Simulation summary

According to B3LYP, NiCN2 in Cmcm has a calculated largest Eg near the Fermi energy of 3.190 eV, a calculated HOMO-LUMO energy gap ΔEHL of 3.190 eV and a maximum local spin moment of 1.552 Bohr magnetons.

At the r2SCAN level, the (100) surface of Mg4AgCu in I422 (13.0 Å film) shows a work function φ of 3.52 eV.

Measurements on PuS (Fm-3m) find a volume of 21.21 Å³/atom (diffraction). At the MACE-MPA-0 (machine-learned potential) level, rocksalt plutonium monosulphide shows a cell volume per atom of 22.0 Å³/atom.

At the HISS level, the (10-11) surface plane of rhombohedral Cu3Ir2 in R-3m (4.6 Å thin film) shows an electronic density of states near the Fermi level (within about 0.2 eV) of 0.543 states/eV per atom.

According to LDA, monoclinic Mn2SCl2 in C2/m has a maximum local spin moment of 4.608 Bohr magnetons.

At the PBEsol level, the (110) surface plane of monoclinic CuHf2Ge in P2_1/m (9.0 Å thin film) shows an electronic density of states near the Fermi level (within about 0.2 eV) of 1.113 states/eV per atom.

At the r2SCAN+rVV10 level, Pb substituting for Bi (next to 3 Bi and 3 Se) in SnBiSe in P3m1 (1 in 8) shows an energy of substitution of 0.09 eV.

At the HSE06 level, orthorhombic Al4Co2Ir in Cmmm shows a cell volume per atom of 13.3 Å³/atom.

According to PBEsol, Hf4ZrN4 in I4/m has an electronic density of states near the Fermi level (within about 0.4 eV) of 0.375 states/eV per atom.

At the PBEsol level, N_i× in orthorhombic RuMgAs in Pnma (supercell size: 24 atoms) shows an electronic density of states near the Fermi level (within about 0.4 eV) of 0.423 states/eV per atom.

According to mBEEF, the (11-20) surface plane of rhombohedral Ga4ZnAs4S in R3m (4.0 Å thin film) has a CBM depth below vacuum of 3.72 eV.

At the r2SCAN level, Au_i× in monoclinic Sn3Au in C2 (32-atom supercell, Sn-rich conditions) (remark: doubtful: it includes the strain energy of another functional's geometry) shows an E_f of 0.07 eV.

According to r2SCAN, C_N (next to 5 Ta) in trigonal MoTa5N6 in P31m (1-in-18 replacement) has an electronic density of states near the Fermi level (within about 0.4 eV) of 0.203 states/eV per atom.

According to PBEsol, triclinic Ga3AlS2Se4 in P1 (remark: doubtful: it relaxed to a cell whose proportions differ from the given one's by over 8%) has a polycrystalline longitudinal sound velocity of 3.729 km/s, an aggregate shear-wave velocity VS of 2.198 km/s and a Debye characteristic temperature from elastic data of 252.6 K.

According to optPBE-vdW, the (010) surface plane of monoclinic LaN2 in C2/c (6.1 Å thin film) has a calculated VBM–CBM gap of 0.00 eV.

At the HSE12s level, KTlCl4 in I41/a shows a calculated VBM–CBM gap of 4.00 eV.

According to r2SCAN, the (101) surface plane of tetragonal Zn4Cu2Mg in I4/mmm (7.7 Å thin film) has a ⟨dNN⟩ of 2.507 angstrom, a slab thickness between the outermost nuclei of 6.266 angstrom and a separation of the closest pair of atoms of 2.436 angstrom.

According to SevenNet-l3i5 (machine-learned potential), the (11-20) surface plane of rhombohedral V2CS in R-3m (7.6 Å thin film) has a surface energy σ of 1.92 J/m2.

According to WC, V_In× (next to 1 As and 3 P) in monoclinic Ga5In2P2As5 in Cm (supercell size: 42 atoms) has a calculated largest Eg near the Fermi energy of 0.393 eV and a calculated HOMO-LUMO energy gap ΔEHL of 0.000 eV.

According to PBEsol, a (110) film of La3RhAu (about 12 Å thick (on the ordered crystal's own axes), with Ce for the outermost La) has a ⟨dNN⟩ of 2.761 angstrom, a distance between the outermost atomic planes of 9.884 angstrom and a first-neighbor distance from a substitutional site to the film's host atoms of 2.451 angstrom.

According to PBEsol, Ta substituting for V in VCuAl in P4/nmm (1 in 8) has an energy of substitution of 0.58 eV.

At the PBE0 level, Cu_Cd (site 4 of 4) in rhombohedral Cd6SeTe5 in R3 (1-in-12 replacement) shows a calculated HOMO-LUMO energy gap ΔEHL of 0.000 eV.

At the HSE03+SOC level, the (10-11) surface of YScO3 in R-3 (4.5 Å film) shows an ionization energy of 4.65 eV.

According to HSE06, P substituting for Se (site 3 of 7) in Zn8SSe7 in P3m1 (1 in 21) has an energy of substitution of 2.48 eV.

According to HSE12, Ge_Ga in tetragonal GaZnAg6 in P4/mmm (1-in-4 replacement) has an electronic density of states near the Fermi level (within about 0.4 eV) of 0.250 states/eV per atom.

According to PET-MAD-S 1.6 (machine-learned potential), the (010) surface plane of monoclinic CuPdCa3 in P2_1/m (8.3 Å thin film) has a surface energy σ of 0.83 J/m2.

At the PBEsol level, Pd substituting for Ni (site 1 of 3) in Mg3Ni5O8 in R-3m (1 in 10) (remark: not the ground state; doubtful: the moment doesn't fit the electron count, so bands are partly filled on this k-mesh) shows an electronic density of states near the Fermi level (within about 0.4 eV) of 0.164 states/eV per atom, a spin polarization near the Fermi level of -21.60 %, a total magnetic moment per cell of 15.73 Bohr magnetons and a maximum local spin moment of 1.558 Bohr magnetons.

At the optB88-vdW level, orthorhombic PbGe2Si5 in Fmm2 shows a cell volume per atom of 23.6 Å³/atom.

According to r2SCAN, V_H× (site 2 of 5) in triclinic InNH5OF4 in P-1 (supercell size: 24 atoms) (remark: doubtful) has an average outward movement of the atoms coordinating the defect site of 0.220 angstrom and a maximum atomic displacement in the host lattice of 0.253 angstrom.

At the PBEsol level, a film with its surfaces parallel to the (001) planes of Rh2B (≈8 Å thick, Rh → Ru substitution at the outermost Rh sites) shows an electronic density of states near the Fermi level (within about 0.2 eV) of 1.159 states/eV per atom.

At the HSE06 level, the (100) surface plane of orthorhombic PtIr5 in Cmmm (7.7 Å thin film) shows a work function φ of 5.76 eV.

According to r2SCAN, the (11-20) surface plane of rhombohedral CdPb4STe4 in R-3m (8.8 Å thin film) has a calculated VBM–CBM gap of 1.31 eV.